First-principles data

## Sc3In3GaN7 (R3m)
HSE03 results
theoretical smallest direct gap: 1.832 eV

## Ba2V3O9 (P2_1, No. 4), +1% biaxial strain in (001), no Poisson relaxation
r²SCAN results
lowest optical phonon at the zone centre (negative if imaginary): 47.22 cm⁻¹

## Ga4BiSb3 (P-43m)
GGA-PBEsol results
density of states within about 0.4 eV of the Fermi level: 0.059 states/eV per atom
shear modulus (Hill average): 28.34 GPa
Young's modulus (Hill average): 71.32 GPa
highest zone-centre vibration of the computed cell: 212.5 cm⁻¹
energy of mixing from GaSb and GaBi in the F-43m structure: 5.234 meV/atom
Poisson's ratio (Hill average): 0.258

## LiGaSe2 (I-42d)
HISS results
theoretical band gap: 3.60 eV
measured: band gap 3.4 eV (powder, optical band gap)

## w-BN (P6_3mc, No. 186), +3.38% shear, axes [1-100] and [11-20]
r²SCAN results
energy relative to the unstrained cell: 8.846 meV/atom
shear stress: 14.22 GPa

## Sc2RuAgC (P4/mmm)
GGA-PBEsol results
density of states within about 0.2 eV of the Fermi level: 0.611 states/eV per atom
shear modulus (Hill average): 71.75 GPa
Young's modulus (Hill average): 184.1 GPa
elastic constant C11: 252.2 GPa
elastic constant C12: 29.98 GPa
elastic constant C13: 83.92 GPa

## CaPb4S5 (Immm)
r²SCAN results
volume: 26.0 Å³/atom

## Li2SnPbSe3 (Cm, No. 8)
DFT-LDA results
theoretical band gap: 0.00 eV

## delafossite LaCuO2 (R-3m, No. 166), (0001) in-plane biaxial strain of -2.4%
rev-vdW-DF2 results
volume: 17.9 Å³/atom
measured: unstrained LaCuO2 (R-3m): volume 18.10 Å³/atom (diffraction)

## Co9Ni2Ir (P-62m)
r²SCAN results
theoretical band gap: 0.00 eV

## Y2WN4 (Fddd, No. 70)
GGA-PBEsol results
theoretical smallest direct gap: 1.071 eV

## Pb5S4Se (I4/mmm, No. 139)
r²SCAN results
hole mass (harmonic mean over directions): 0.151 m_e

## CsCl-type AuMg, +2.25% biaxial strain in (001), no Poisson relaxation
GGA-PBEsol results
remark: without LO-TO splitting
highest zone-center phonon frequency: 185 cm-1

## LaAgSi (I4_1md, No. 109), constrained to the LaZnSi lattice
HSE results
theoretical band gap: 0.00 eV

## PtCdAg2 (P4mm, No. 99)
GGA-PBEsol results
lowest optical phonon at the zone centre (negative if imaginary): 77.70 cm⁻¹
resistivity from phonons at 300 K (in the basal plane): 3.793 μΩ cm
resistivity from phonons at 300 K (along c): 3.361 μΩ cm
electron-phonon coupling constant λ: 0.157
electrons' mean free path at 300 K: 30.60 nm

## Ag2PbCdCl6 (R3, No. 146)
DD-RSH-CAM+SOC results
theoretical band gap: 5.04 eV

## Ga3InAs2Sb2 (Pmm2, No. 25)
mBEEF results
volume: 27.4 Å³/atom

## ZrRu4Al3 (P4/mmm)
GGA-PBEsol results
lowest optical phonon at the zone centre (negative if imaginary): 130.4 cm⁻¹
resistivity from phonons at 300 K (in the basal plane): 14.82 μΩ cm
resistivity from phonons at 300 K (along c): 14.40 μΩ cm
electron-phonon coupling constant λ: 0.325
electrons' mean free path at 300 K: 6.599 nm

## trigonal BaSi2 (P-3m1, No. 164), under 0.5 GPa
DFT-LDA results
density of states within about 0.2 eV of the Fermi level: 0.376 states/eV per atom
mean Fermi velocity: 5.821 10⁵ m/s

## Mg2TiAl (P4/mmm, No. 123), constrained to the Mg2TiSn lattice
WC results
density of states within about 0.2 eV of the Fermi level: 0.636 states/eV per atom
mean Fermi velocity: 3.491 10⁵ m/s

## Cu2ZnSnSeTe3 (Cm, No. 8), +3% biaxial strain in (001), no Poisson relaxation
r²SCAN results
mean distance to the nearest neighbour: 2.566 Å
shortest distance from Se to its first shell of neighbours: 2.483 Å
longest distance from Se to its first shell of neighbours: 2.668 Å

## Hg2SeS (P1, No. 1)
DFT-LDA results
mean electron effective mass: 1.00 m_e

## YInCu (I4mm, No. 107)
PET-OMAD-S (machine-learned potential) results
remark: without LO-TO splitting
highest zone-center phonon frequency: 157 cm-1

## CaSnO3 (Cmcm)
LMBJ results
theoretical smallest direct gap: 4.695 eV